crystal; symmetry; system; experimental value; functional; calculated bandgap energy [eV]
Br3Cl3Cs2Pb2; P-4m2, #115; (001) in-plane biaxial strain of +3%, no out-of-plane cell relaxation; unstrained CsPbBr1.5Cl1.5 (alloy, Pnma): band gap 2.72 eV; HSE06; 2.86
Li2BC2; I4/mmm; on the lattice of Sc2BC2; -; PBEsol; 0.00
AlGa2LuO6; R3, #146; R3-ordered, unlike-pair fraction 100%; -; HSE06@PBE; 4.75
NiAs-type manganese(II) telluride; -; uniaxially strained by -0.5% along [1-100]; unstrained MnTe (P63/mmc): band gap 1.3 eV (approximate); PBE; 0.00
CMn3Zn; Pm-3m, #221; -; -; PW91; 0.00
Tl6ClBr5; C2/m; -; -; HSE06@PBE; 2.49
Ge3N8Si3; Pm, #6; uniaxially strained by +1% along [001]; -; HSE06@PBE; 4.63
HfO8Zr3; Amm2, #38; -; -; r²SCAN; 4.69
InGa3Se4; P3m1; -; -; HSE06@PBE; 1.30
GaIn2N5Sc2; R3m, #160; -; -; LDA; 1.65
F6PbZn; P4/mmm, #123; -; -; PBE+D3(BJ); 0.00
MoS4W; P-6m2, #187; (0001)-plane biaxial strain: -1.5%; unstrained MoS4W (alloy, P63/mmc): band gap 1.4 eV (photoluminescence at ambient conditions); GW (G0W0@PBE); 1.37